crystal, symmetry, system, theory, remark, result, experiment
hexagonal CSiW2, #194, "neutral C(i), 32-atom simulation cell", DFT (r2SCAN), "doubtful: the cells may differ in a second way, such as a distortion that only some of them made, so their differences needn't come from the stated change", density of states within about 0.4 eV of the Fermi level 0.458 states/eV per atom, -
monoclinic MoNW, #10, -, DFT (PBE), -, density of states within about 0.2 eV of the Fermi level 0.564 states/eV per atom, -
orthorhombic ordered Sn0.75Si0.25O2, #65, "neutral V(O) (next to 3 Sn), relative to the pure elements, supercell of 24 atoms", DFT (PBEsol), -, formation energy 4.08 eV, -
trigonal Pt3SSe2Te3, #156, -, DFT (LDA), -, density of states within about 0.2 eV of the Fermi level 0.345 states/eV per atom, -
rutile MgF2, P42/mnm, "neutral F interstitial, 24-atom cell", DFT (LDA), -, computed widest gap near the Fermi level 5.534 eV; computed gap between filled and empty levels 1.033 eV, undoped MgF2 (P42/mnm): band gap = 12.0 eV
trigonal ordered Cd0.25Zn0.75S, #156, "(11-20) surface, film 3.9 angstroms in thickness", PBE+D3(BJ), -, ionization potential 6.07 eV, -
B1 AgBr, -, -, DFT (PBE), -, mean electronic relative permittivity 5.877; long-wavelength refractive index (mean over directions) 2.424; birefringence (extraordinary less ordinary index) 0.000, "electronic permittivity = 4.62 (NaCl type), refractive index = 2.253 (at 589.3 nm)"
rhombohedral In3O6Sc, #146, -, PW91, -, volume 12.8 Å³/atom, -